First-principles data

According to r²SCAN, CdGeO3 ilmenite has an atomic volume of 11.3 Å³/atom. In the lab, CdGeO3 (C2/c) shows a volume of 12.98 Å³/atom (diffraction). According to r²SCAN, a (110)-oriented surface of Co21In2B6 (cobalt indium boride) [Fm-3m] has an electron work function of 4.43 eV. At the r²SCAN level, Ba3Ti3O6(BO3)2 [P-62m] shows a ΔE_f of -3.21 eV per atom. According to r²SCAN, HfNi4As2 [P42/mnm] has a ΔE_f of -0.51 eV per atom. At the r²SCAN level, the Mn-Al compound Mn3Al4 [Immm] shows a theoretical density of 4.49 g/cm3, a ΔE vs. competing phases of 121 meV/atom, an E_coh per atom of 3.62 eV per atom and a density of states at the Fermi level of 0.53 per eV per atom. At the r²SCAN level, Y5S7 (yttrium sulfide) [C2/m] shows a ΔE_f of -2.40 eV per atom. At the r²SCAN level, Fe6CoSi [P4/mmm] shows a theoretical density of 7.68 g/cm3, a ΔE vs. competing phases of 29 meV/atom, an E_coh per atom of 4.82 eV per atom and a density of states at the Fermi level of 0.53 per eV per atom. According to r²SCAN, La11Mg9Ag4 [Cmmm] has an atomic volume of 29.7 Å³/atom.